Task: estimate the DFT (LDA) result for tetragonal ordered Hf0.75Zr0.25O2 in #115 (biaxial ε∥ = +1.6%, (110) plane).
Answer: theoretical minimum vertical band gap 4.258 eV

Q: What does HSE06@PBE give for trigonal CdZn2S3 in #156 (+3% strain applied along the [11-20] axis)?
A: The theoretical minimum vertical band gap is 2.303 eV.

Task: estimate the HSEsol result for cubic PbZrO3.
Answer: theoretical minimum vertical band gap 3.389 eV

Task: estimate the HSEsol result for trigonal ZrS2 in #164.
Answer: theoretical minimum vertical band gap 2.234 eV

Q: What does HSE06@PBE give for rhombohedral LiNbO3 in #167?
A: The theoretical minimum vertical band gap is 3.483 eV.
Experiment gives LiNbO3 (R3c) a smallest direct gap of 4.0 eV (single crystal, 298 K, direct transition).

Task: estimate the GW (G₀W₀@PBE) result for tetragonal SrPbZrTiO6 in #99 (+3% strain applied along the [001] axis).
Answer: theoretical minimum vertical band gap 4.189 eV

Q: What does HSE06@PBE give for tetragonal SiWO5 in #107 (at a pressure of 6 GPa)?
A: The theoretical minimum vertical band gap is 3.572 eV.

Task: estimate the HSE06@PBE result for anatase-type ZrO2 (+0.5% strain applied along the [001] axis).
Answer: theoretical minimum vertical band gap 6.145 eV
In experiments on unstrained ZrO2 (monoclinic, P21/c), the smallest direct gap is 5.3 eV (electron energy loss spectroscopy).